crystal, symmetry, system, measured, method, remark, computed E_gap [eV]
orthorhombic ordered Na0.25Li0.75H, #47, -, -, rSCAN, -, 3.92
orthorhombic KLaHf2O6, #38, -, -, PBE0@PBE, -, 6.19
trigonal LaLuO3, #156, -, "LaLuO3 (perovskite, Pnma): optical gap = 5.6 eV", GW (G0W0 from PBE), doubtful, 4.68
hexagonal ScBiO3, #194, -, -, B3LYP, -, 3.28
monoclinic AlGa2P3O12, #5, -, -, HSE06@PBE, -, 6.55
trigonal In8Te3Se3S2, #156, -, -, PBE+D3(BJ), -, 0.17
monoclinic InScO3, #12, -, -, HSE06, -, 4.59
monoclinic Ba2SrTi3O9, #6, (001) in-plane biaxial strain of -1.2%, -, B3LYP, -, 3.69
cubic ordered Mg0.75Zn0.25O, #221, -, -, PBE, -, 2.00
monoclinic Co2Ni2GeSi3, #6, (001) in-plane biaxial strain of +1.6%, -, WC, -, 0.00
orthorhombic YScInN3, #44, -, -, PBE, -, 1.21
hexagonal NaSb3O9, #191, "+2% equibiaxial strain in (0001), other strain components zero", -, LDA, -, 0.00
rock-salt GaN, Fm-3m, -, GaN (adamantine): band gap = 3.4 eV (300 K), HSE03, -, 1.64
hexagonal Na3Sb, #194, "+1.5% equibiaxial strain in (0001), other strain components zero", "unstrained Na3Sb (α, P63/mmc): band gap = 1.1 eV", HSE06, -, 0.99
CdMg2ZnS3Se, Cm, +2.4% biaxial strain in the (001) plane, -, LDA (VWN), -, 1.69
NbMoRu6, P-6m2, -, -, SCAN, -, 0.00
orthorhombic InGa2As3, #21, -, -, HSE06, -, 0.89
monoclinic Sn2Cd6Se5Te3, #6, -, -, LDA, -, 0.00
tetragonal MgGeO3, #99, at a pressure of 1 GPa, "MgGeO3 (Pbca) at ambient pressure: optical gap = 5.68 eV (polycrystal, 295 K, diffuse reflectance)", GW (G0W0 from LDA), -, 3.62
hexagonal Y2GaP3, #187, -, -, WC, -, 0.00
ZnGeN2, R3m, -, ZnGeN2 (Pna21): band gap = 3.4 eV (direct), PBE+D2, -, 0.00
rhombohedral ordered ZnS0.6Se0.4, #160, at a pressure of 2 GPa, -, HSE06, -, 2.85
BiOBr, -, freestanding sheet, -, HSE06, -, 3.40
hexagonal BiNbSe4, #187, -, -, SCAN, -, 0.00